First-principles data

## AlB7N8 (Pmm2)
PBE+D3(BJ) results
lattice parameter a: 2.576 Å
cell parameter along the b axis: 13.31 Å
lattice parameter c: 4.530 Å
volumetric mass density: 2.296 g cm⁻³
average distance from each atom to its closest neighbor: 1.477 Å
minimum first-shell distance around B: 1.331 Å

## hexagonal Nb3Cr2In4 (#193)
GGA-PBE results
lattice parameter a: 8.450 Å
lattice parameter c: 5.624 Å

## monoclinic Mo3Fe3AlGe (#6), +2.4% biaxial strain in the (010) plane
GGA-PBE results
lattice parameter a: 5.493 Å
cell parameter along the b axis: 4.336 Å
lattice parameter c: 5.547 Å
volumetric mass density: 8.007 g cm⁻³
average distance from each atom to its closest neighbor: 2.609 Å
minimum first-shell distance around Fe: 2.551 Å

## Zr2SnPtSe8, two-dimensional crystal, -1.6% uniaxial strain along a shortest lattice vector
LDA results
lattice parameter a: 7.400 Å
cell parameter along the b axis: 12.54 Å
average distance from each atom to its closest neighbor: 2.560 Å
thickness t measured between outermost atomic centres: 3.242 Å
minimum first-shell distance around Pt: 2.503 Å
maximum distance from Pt to its first-shell neighbors: 2.543 Å

## protoenstatite (MgSiO3), +1.2% biaxial strain in the (001) plane
LDA results
lattice parameter a: 9.319 Å
cell parameter along the b axis: 8.724 Å
lattice parameter c: 5.243 Å
volumetric mass density: 3.129 g cm⁻³
average distance from each atom to its closest neighbor: 1.698 Å
minimum first-shell distance around Si: 1.598 Å
experiment: MgSiO3 (Pbcn): a = 9.349, b = 8.929, c = 5.361 Å (diffraction, on the paper's own axes); unstrained MgSiO3 (protoenstatite, Pbcn): density 3.1 g/cm³ (theoretical (X-ray) density)

## tetragonal Ba8Sb4OH2 (#139), -1.2% biaxial strain in the (001) plane
GGA-PBEsol results
lattice parameter a: 5.114 Å
lattice parameter c: 37.71 Å
volumetric mass density: 5.401 g cm⁻³
average distance from each atom to its closest neighbor: 2.915 Å
minimum first-shell distance around Sb: 3.420 Å
maximum distance from Sb to its first-shell neighbors: 4.059 Å
experiment: unstrained Ba8Sb4OH2 (I4/mmm): a = 5.153, c = 37.917 Å (X-ray diffraction)

## Mg2CdZn5O8 (Cm), -1% biaxial strain in the (001) plane
r²SCAN results
lattice parameter a: 21.61 Å
cell parameter along the b axis: 3.254 Å
lattice parameter c: 5.769 Å
volumetric mass density: 5.213 g cm⁻³
average distance from each atom to its closest neighbor: 1.977 Å
minimum first-shell distance around O: 1.928 Å

## orthorhombic Ho2V4Rh (#63)
GGA-PBE results
lattice parameter a: 4.253 Å
cell parameter along the b axis: 25.88 Å
lattice parameter c: 4.594 Å